Formula	Symmetry	System	Theory	Remark	Result	lab value
fergusonite lanthanum niobate	C2/c, no. 15	-	r²SCAN+U	-	bulk modulus 103 GPa	bulk modulus = 111 GPa (high-pressure study to 3.3 GPa)
V3Si2(201) surface	P4/mbm, no. 127	-	DFT-PBEsol	-	surface energy 2.40 J/m²	-
In8BeY7Te16	C2, no. 5	-	DFT-r2SCAN	-	net moment 0.00 μB per atom	-
GaHf2N	P6_3/mmc, no. 194	-	DFT-PBEsol	-	density 12.10 g/cm³; energy above competing phases 8 meV/atom; states at Fermi level 0.28 per eV per atom	-
InSiO3	P-31m, no. 162	-	the study of doping limits (r²SCAN, against HSE06's band edges)	-	n-type doping limit below the conduction-band bottom -0.10 eV; p-type doping limit above the valence-band top 1.34 eV	-
ScHfSb	P4/nmm	-	r²SCAN+rVV10	-	elongation of the equilibrium shape 1; flatness of the equilibrium shape 1.4; share of the equilibrium shape on its main form of face 31 %; mean surface energy of the equilibrium shape 1.37 J/m²; formation energy of a 5 nm particle -0.521 eV per atom; sphericity of the equilibrium shape 0.92	-
GaPt4Ni4	I4/mmm, no. 139	-	DFT-r2SCAN	-	volume 13.1 Å³ per atom	-
Th3Tb	Pm-3m, no. 221	-	DFT-r2SCAN	-	bulk modulus 51 GPa	-
TaHfSe	P4/nmm, no. 129	-	r²SCAN+D4	-	bulk modulus 65 GPa	-
AlGaBaS4	P4/nbm, no. 125	-	r²SCAN+rVV10	-	net moment 0.00 μB per atom	-
ζ′-GaAg2	-	-	DFT-r2SCAN	-	density 9.42 g/cm³; energy above competing phases 1 meV/atom; cohesive energy 2.87 eV/atom; states at Fermi level 0.31 per eV per atom	-
In3AsP2	Cc, no. 9	indium-on-phosphorus antisite defect (In_P)	the study of a defect in DD-RSH-CAM (with r²SCAN+rVV10's lattice and size correction)	-	defect's donor level by DD-RSH-CAM, below the conduction-band bottom 0.55 eV; defect's acceptor level by DD-RSH-CAM, above the valence-band top 1.06 eV; defect's deepest level by DD-RSH-CAM, from the nearer band edge 0.55 eV	-
HP-bismuth(III) oxide	P31c, no. 159	-	DFT-r2SCAN	-	electronic permittivity by r2SCAN 6.38	-
Sn2BaO5	Cmce, no. 64	-	derived from a search for surface states (r²SCAN)	the crystal distorts in a learned potential	share of the crystal's semilocal gap that the face keeps 99 %	-
copper(I) oxide (Cu2O)	Pn-3m, no. 224	phosphorus at the oxygen position (P_O)	the study of a defect in HSE06 (with r²SCAN's lattice and size correction)	-	defect's donor level by HSE06, below the conduction-band bottom 2.00 eV; defect's acceptor level by HSE06, above the valence-band top 0.70 eV; defect's deepest level by HSE06, from the nearer band edge 0.70 eV	-
Sn7Be8SiAs12P4(021) surface	P1, no. 1	-	DFT-r2SCAN	may be polar	surface energy 0.96 J/m²	-
YCu9Si2	I41/amd	-	DFT-r2SCAN	-	volume 13.1 Å³ per atom	-
GaV2N	P6_3/mmc, no. 194	neutral missing gallium atom (Va_Ga), Ga-rich conditions	DFT-r2SCAN	-	defect formation energy 1.90 eV	-
ZrPd2Si2	I4/mmm	(102) surface	DFT-r2SCAN	-	surface energy 1.63 J/m²	-
Cu3AsSe4	Pmn2_1, no. 31	-	DFT-r2SCAN	-	volume 21.3 Å³ per atom	-
ZnHg2MgSe4	I-4, no. 82	-	DFT-HSE06	-	theoretical least direct gap 1.35 eV; theoretical band gap with spin-orbit coupling 1.24 eV	-
C6O3N6(11-22) surface	P6_3/m, no. 176	-	r²SCAN+rVV10	-	surface energy 0.11 J/m²	-
Ni5Pt2	C2/m	-	DFT-r2SCAN	-	shear modulus 91 GPa; Young's modulus 240 GPa	-
GaIn3Sb4	P-43m, no. 215	interstitial sodium (Na_i)	a hydrogen-like model (on r²SCAN+rVV10's band mass)	a hydrogen-like estimate	defect's donor level, below the conduction-band bottom 0.00 eV; defect's deepest level, from the nearer band edge 0.00 eV	-
Y2ZnO4	C2/m	-	DFT-HSE06	-	theoretical band gap 4.63 eV	-
In5MgLa(112) surface	P4/mmm, no. 123	-	DFT-r2SCAN	-	surface energy 0.63 J/m²	-
CuPt-ordered Ga2AsP	R3m	-	r²SCAN+rVV10	-	energy of formation -0.47 eV per atom	-
pyrite-type magnesium ditelluride	-	-	r²SCAN+rVV10	-	energy of formation -0.71 eV per atom	-
Ga6Ru5Mg(001) surface	Immm, no. 71	-	DFT-r2SCAN	-	surface energy 1.69 J/m²	-
PtTe5	P2/m, no. 10	-	r²SCAN+rVV10	-	volume 29.1 Å³ per atom	-
tetragonal barium peroxide	I4/mmm, no. 139	-	DFT-r2SCAN	-	density 5.64 g/cm³; energy above competing phases -191 meV/atom; cohesive energy 4.64 eV/atom	density = 5.43 g/cm³ (tetragonal)
Zr2HfN4	Pnma, no. 62	-	DFT-r2SCAN	-	bulk modulus 186 GPa	-